Formula & Space group & System & Functional & Calculated electronic band gap [eV] & measured \\
\hline
monoclinic Hg3 S2 Te1 & C2 & same cell size and shape as Cd$_{3}$TeS$_{2}$ & DD-r²SCANH & 1.48 & - \\
monoclinic Br4 Cs2 F2 Ge1 Sn1 & Pm & - & vdW-DF2 & 2.48 & - \\
tetragonal Al1 Ga1 La6 Zn4 & I4/mmm & - & rev-vdW-DF2 & 0.00 & - \\
monoclinic Cd2 Cu1 In1 Se4 & Cm & biaxially strained by +2% in the (010) plane, cell otherwise fixed & SOGGA11-X & 2.33 & unstrained Cd2 Cu1 In1 Se4 (alloy, F-43m): band gap 1.05 eV \\
orthorhombic strontium stannate & Imma & +1.5% [010]/[100] shear strain & HSE & 3.47 & SrSnO3 (Pnma): optical gap 3.88 eV (298 K, direct allowed transition, undoped, UV-visible absorption) \\
tetragonal Pd2 Ta3 & I4/mmm & - & r²SCAN & 0.00 & - \\
orthorhombic Ga1 In1 N4 Sc2 & Amm2 & - & HSE & 2.63 & - \\
tetragonal Ga1 La1 Mg1 Pd2 & I-4m2 & - & HSE & 0.00 & - \\